Computed values

With r²SCAN+D3(BJ), we obtain for C18H10Cl2 [P-1] (4 GPa) a unit cell dimension a of 3.447 angstrom, a b lattice parameter of 8.179 angstrom, a lattice constant c of 18.79 angstrom, a calculated density of 1.885 g cm⁻³, a mean nearest-neighbor separation of 1.204 angstrom and a shortest H–neighbor distance in the first coordination shell of 1.078 angstrom. Measurements on C18H10Cl2 (P-1) find a = 3.861, b = 8.664, c = 19.686 Å (single crystal, 293 K, single-crystal X-ray diffraction, on the paper's own axes).

With r²SCAN, we obtain for Ag2In2GaSn3 [C222] (remark: doubtful: the k-mesh, or the interpolation on it, may be too coarse) a unit cell dimension a of 6.172 angstrom, a b lattice parameter of 8.940 angstrom, a lattice constant c of 6.760 angstrom, a mean nearest-neighbor separation of 3.086 angstrom, a shortest Ga–neighbor distance in the first coordination shell of 3.086 angstrom and a maximum first-shell bond length around gallium of 3.380 angstrom.

With r²SCAN+D3(BJ), we obtain for C4HN5 [P2_1/c] (+1.6% equibiaxial strain in (010)) a unit cell dimension a of 6.077 angstrom, a b lattice parameter of 10.73 angstrom, a lattice constant c of 7.634 angstrom, a calculated density of 1.594 g cm⁻³, a mean nearest-neighbor separation of 1.196 angstrom and a shortest N–neighbor distance in the first coordination shell of 1.022 angstrom. When C4HN5 (P21/c) is measured, a = 6.016, b = 11.217, c = 7.562 Å (single crystal, 200 K, single-crystal X-ray diffraction, on the paper's own axes).

Calculations on Sr2FeIr4Ge3 [P-4m2] (+0.75% uniaxial strain parallel to [110]) with PBEsol yield a unit cell dimension a of 4.212 angstrom, a lattice constant c of 10.28 angstrom, a calculated density of 11.09 g cm⁻³, a mean nearest-neighbor separation of 2.630 angstrom, a shortest Fe–neighbor distance in the first coordination shell of 2.480 angstrom and a maximum first-shell bond length around iron of 2.480 angstrom.

Calculations on MnAuLi [I4mm] (FM configuration) with PBEsol yield a unit cell dimension a of 3.269 angstrom, a lattice constant c of 8.342 angstrom, a calculated density of 9.645 g cm⁻³ and a mean nearest-neighbor separation of 2.678 angstrom.

With r²SCAN, we obtain for In3Ga3P5As [P3m1] (+1% uniaxial strain along [1-100]) a unit cell dimension a of 4.067 angstrom, a lattice constant c of 19.82 angstrom, a calculated density of 4.613 g cm⁻³, a mean nearest-neighbor separation of 2.427 angstrom, a shortest P–neighbor distance in the first coordination shell of 2.353 angstrom and a maximum first-shell bond length around phosphorus of 2.557 angstrom.

Calculations on GeF4 (germanium(IV) fluoride) [C2/c] (+3% equibiaxial strain in (010)) with HSE06+D3 yield a unit cell dimension a of 9.469 angstrom, a b lattice parameter of 4.403 angstrom, a lattice constant c of 8.800 angstrom, a calculated density of 3.019 g cm⁻³, a mean nearest-neighbor separation of 1.690 angstrom and a shortest F–neighbor distance in the first coordination shell of 1.690 angstrom. In the lab, unstrained GeF4 (I-43m) shows a density of 3.148 g/cm³ (solid).

Calculations on TiW2Al5 [P4/mmm] (+0.5% uniaxial strain parallel to [110]) with r²SCAN yield a unit cell dimension a of 3.879 angstrom, a lattice constant c of 8.074 angstrom, a calculated density of 7.523 g cm⁻³, a mean nearest-neighbor separation of 2.737 angstrom, a shortest Ti–neighbor distance in the first coordination shell of 2.737 angstrom and a maximum first-shell bond length around titanium of 2.802 angstrom.